DFT results

| Compound | Symmetry | Theory | Remark | Energy of formation [eV/atom] | experimental value |
|---|---|---|---|---|---|
| Pt6InSb | P4/mmm | SCAN+rVV10 | doubtful: it includes the strain energy of another functional's geometry | -0.29 | - |
| Ba3SnBr2 | Immm, #71 | PET-OMat-S (machine-learned potential) | - | -1.47 | - |
| 1T-GeS2 | P-3m1 | DFT (LDA) | doubtful: it includes the strain energy of another functional's geometry | -0.36 | GeS2 (P21/c): formation enthalpy = -125 kJ/mol (at 298 K, by fluorine bomb calorimetry) |
| ZrCo4Al5 | P4/mmm | LAK | doubtful: it includes the strain energy of another functional's geometry | -0.40 | - |
| Tl2CoSnTe4 | I-42m | SOGGA | doubtful: it includes the strain energy of another functional's geometry | -0.01 | - |
| RuIr3O8 | Immm, #71 | DFT-PBEsol | - | -0.95 | - |
| Ta2Ru4NiIr | P4/mmm, #123 | TM | doubtful: it includes the strain energy of another functional's geometry | -0.32 | - |
| ZrTiO4 | I-4m2, #119 | MS0 | - | -3.48 | ZrTiO4 (Pbcn): formation enthalpy = -2024.1 kJ/mol (298 K) |
| In5N3P2 | R3m | DFT-r2SCAN | - | -0.05 | - |
| FeCo5Li2 | I4/mmm, #139 | MACE-MPA-0 (machine-learned potential) | - | 0.18 | - |
| Y2Mo2C3 | C2/m, #12 | BEEF-vdW | - | -0.42 | - |
| TiPtSn2S8 | P2/m | r2SCAN+D3(BJ) | - | -0.76 | - |